First-principles data

| compound | space group | system | method | remark | result | measured |
|---|---|---|---|---|---|---|
| Cs2F | P6_3/mmc, No. 194 | - | r2SCAN+rVV10 | the magnetic order is undecided | net moment 0.05 μB/atom | - |
| RuOsSi4 | Cmce, No. 64 | - | HSE06 | - | calculated band gap 1.39 eV | - |
| Li2HgZn2SnS6 | P-4, No. 81 | - | r²SCAN | - | volume 21.7 Å³/atom | - |
| Zr35Ru | P-6m2 | - | r²SCAN | - | energy of formation 0.03 eV/atom | - |
| BaZrN2 | P4/nmm, No. 129 | - | r2SCAN+rVV10 | - | energy of formation -1.60 eV/atom | - |
| TiNbInB3 | P-3m1, No. 164 | - | r²SCAN | - | energy of formation -0.77 eV/atom | - |
| Zr | Cmcm, No. 63 | - | r²SCAN | - | energy of formation 0.05 eV/atom | - |
| Ni2Ge | P21/m | - | r²SCAN | - | shear modulus 49 GPa; Young's modulus 135 GPa | - |
| (010)-oriented CrB-type NiB surface | - | - | PET-MAD, on structures that it relaxed and DFT didn't | on (010), next to B and Ni | energy of H2's fragments side by side by a learned potential, which relaxed the structures 0.11 eV | - |
| LuAuS2 | R-3m, No. 166 | - | HSE06 | - | energy of formation -1.44 eV/atom | - |
| Ni3V2O8 | P2_1/c, No. 14 | - | r2SCAN+U | - | bulk modulus 97 GPa | Ni3V2O8 (orthorhombic, kagome staircase, Cmce): bulk modulus 139 GPa (298 K, third-order Birch-Murnaghan fit, hydrostatic data to 7.6 GPa, high-pressure powder XRD) |
| Ca2Ge | P-62m, No. 189 | - | r²SCAN | - | volume 28.0 Å³/atom | Ca2Ge (P63mc): volume 31.39 Å³/atom (diffraction) |
| AgCu2TaSe4 | Pma2, No. 28 | - | r²SCAN | - | energy of formation -0.57 eV/atom | - |
| SOD-ZnO | - | - | r²SCAN | - | density 4.67 g/cm³; energy above competing phases 102 meV/atom; cohesive energy 3.69 eV/atom | ZnO (P63mc): cohesive energy 174 kcal/mol (four-coordinate structure); ZnO (phase not stated): density 5.68 g/cm³ (single crystal, hexagonal, class 6mm) |
| GeSi2 | C2221 | - | HSE06 | - | calculated least direct gap 2.56 eV; calculated band gap with spin-orbit coupling 2.07 eV | - |
| (001)-oriented SnS2 surface | Pnma, No. 62 | - | r2SCAN+rVV10 | - | ionization energy 6.17 eV | SnS2 (2H polytype, hexagonal layered, P-3m1): ionisation energy 6.44 eV (single crystal, (001) face, 300 K, XPS valence band and secondary electron cut-off) |
| NbW2S5Cl | R3m, No. 160 | - | an optimally tuned hybrid (PBE-based) | - | tuned share of exact exchange at short range 8.1 %; spread of the Wannier function that it's tuned on 4.11 Å² | - |
| BeGeN2 | P21 | Ga on Ge's site | the study of a defect (r2SCAN, against HSE06's band edges, with one trapped carrier's self-interaction removed) | - | defect's formation energy in mid-gap, under the growth that favours it 0.26 eV | - |
| Na3SbO3 | I-43m, No. 217 | - | r²SCAN | - | bulk modulus 46 GPa | - |
| CsTi3InSn4 | P6/mmm, No. 191 | - | r2SCAN+rVV10 | - | calculated band gap 0.00 eV | - |
| Ag4Ga3AlTe8 | P-4, No. 81 | - | r2SCAN+rVV10 | - | bulk modulus 49 GPa | - |
| YIF2 | P-3m1, No. 164 | - | r2SCAN+rVV10 | - | energy of formation -3.44 eV/atom | - |
| CaGd3Tb4N8 | I4/mmm, No. 139 | neutral nitrogen vacancy defect | r²SCAN | 4f moments left out | change of the net moment by a vacancy 2.82 μB | - |
| Co3CuGe4 | Pm, No. 6 | - | PBEsol | - | net moment 0.00 μB/atom | - |
| YScO3 | Ibca, No. 73 | - | HSE06 | - | calculated band gap 5.62 eV | YScO3 (amorphous): band gap 6.0 eV (film) |
| (101)-oriented ZrCoNiGaAl4 surface | I4mm, No. 107 | - | r²SCAN | - | surface energy 1.87 J/m2 | - |
| Ba2Nb2O5N | Pmma, No. 51 | - | r²SCAN | - | net moment 0.00 μB/atom | - |
| Na3Li2NbO4(O2) | C2/c, No. 15 | - | r²SCAN | - | hole self-trapping energy 1.52 eV; depth of the self-trapped hole's level 3.13 eV | - |
| Sr5Pt2Zn5 | C2/m, No. 12 | - | r²SCAN | - | density 5.86 g/cm³; energy above competing phases 42 meV/atom; cohesive energy 2.78 eV/atom; states at Fermi level 0.58 per eV per atom | - |
| Rb2HgF4 | Cmce | - | r2SCAN+rVV10 | - | calculated band gap 2.47 eV | - |
| Cs3KAu2Br2 | P4/mmm, No. 123 | - | HSE06 | - | calculated band gap 1.07 eV | - |
| Mg3V2O8 | P4332 | - | HSE06 | - | volume 11.0 Å³/atom | - |